Calculated properties

Compound; Symmetry; Functional; Calculated VBM–CBM gap [eV]; measured
NiSnSe; Pca21; r2SCAN+rVV10; 0.00; -
SrCaSn2O6; R3, No. 146; HSE06; 4.64; -
LiTiIn2; Cmmm, No. 65; r2SCAN; 0.00; -
BaLaPt4Ge4; Pm; r2SCAN; 0.00; -
Al2WO6; P-31m, No. 162; DD-RSH-CAM with spin-orbit coupling; 4.63; -
TlAgMg2Te3; P3m1; r2SCAN; 0.58; -
SrBe2N2; I4/mcm; HSE06; 3.06; -
KScSe2; R-3m, No. 166; HSE06; 2.32; -
Cs2ZrF6; Fm-3m, No. 225; r2SCAN; 7.89; -
AgPbSF; P4/nmm; HSE06; 2.23; -
LiIrB; Fddd, No. 70; r2SCAN; 0.00; -
SrSi6N8; Imm2, No. 44; DD-r2SCANH with spin-orbit coupling; 5.38; band gap = 3.6 eV (powder, diffuse reflectance edge)
Po2O3(CO3); Cmc21, No. 36; HSE06; 4.33; -
scheelite-type YVO4; I41/a, No. 88; HSE06; 4.40; YVO4 (I41/amd): band gap = 3.8 eV
calcite-type AlBO3; R-3c; PBEsol; 5.80; -
LiAuZn2; Fm-3m, No. 225; BEEF-vdW; 0.00; -
Nb6AlTe; P4/nmm, No. 129; r2SCAN; 0.00; -
ReCu3Al2; P4/nmm, No. 129; r2SCAN+rVV10; 0.00; -
CsPbCl2F; Amm2, No. 38; HSE06; 3.53; -
NaSr2SbO; Pmma, No. 51; G0W0 with spin-orbit coupling; 2.11; -
BaZrN2; R-3m; HSE06; 0.45; BaZrN2 (P4/nmm): band gap = 1.97 eV (polycrystal, optical absorption edge)
Cs2Cu3InS4; C222, No. 21; r2SCAN; 1.22; -
KIr2Si2; I4/mmm, No. 139; r2SCAN; 0.00; -
LiAl(TeO3)2; P21, No. 4; HSE06; 5.46; -